Calculated properties

Calculations on orthorhombic FeNa₂O₄ [Cmcm, #63] ((001) in-plane biaxial strain of -2.4%) with GGA-PBE (remark: without LO-TO splitting) yield an ω_max(Γ) of 884 cm-1.

With GGA-PBE, we obtain for tetragonal Ru₂CaPbO₆ [I-42m, #121] an a-axis lattice constant of 5.504 Å, a lattice constant c of 8.028 Å, a density ρ of 7.448 g/cm^3, a mean distance to the closest neighbouring atom of 2.102 Å, a distance from oxygen to the closest atom in its first coordination shell of 2.005 Å and a largest O–ligand distance in the first coordination shell of 2.007 Å.

Calculations on cubic GaW₃C [Pm-3m, #221] with GGA-PBEsol yield a density ρ of 15.05 g/cm^3, a mean distance to the closest neighbouring atom of 2.230 Å, an a-axis lattice constant of 4.119 Å and a mean bond length between the W site and its 2 nearest neighbours of 2.059 Å.

With GGA-PBEsol, we obtain for β-PbF₂ (+3% equibiaxial strain in (111), other strain components zero) (remark: doubtful) a low-frequency dielectric constant of 72. As measured, unstrained PbF2 (fluorite, Fm-3m) has a static permittivity of 29 (single crystal, 298 K).

With LDA, we obtain for CdGe2Br6 [P-3m1] a volume per atom of 27 Å3/atom.

Calculations on B2 LuAu with GGA-PBE yield a volume per atom of 22 Å3/atom. Experiment gives it a volume of 21.35 Å³/atom (diffraction).

Calculations on K2NiF4-type ZrSr₂O₄ (under uniaxial strain of +1% in the [110] direction, other dimensions fixed) with r²SCAN yield a mean distance to the closest neighbouring atom of 2.177 Å, a distance from strontium to the closest atom in its first coordination shell of 2.405 Å and a largest Sr–ligand distance in the first coordination shell of 2.405 Å.

With PET-OMat-S+D3(BJ) (machine-learned potential), we obtain for tetragonal YBiO₂Te [I4mm, #107] (under uniaxial strain of +2.4% in the [100] direction, other dimensions fixed) an E_strain of 8.475 meV atom⁻¹ and a uniaxial stress (tension positive) of 4.850 GPa.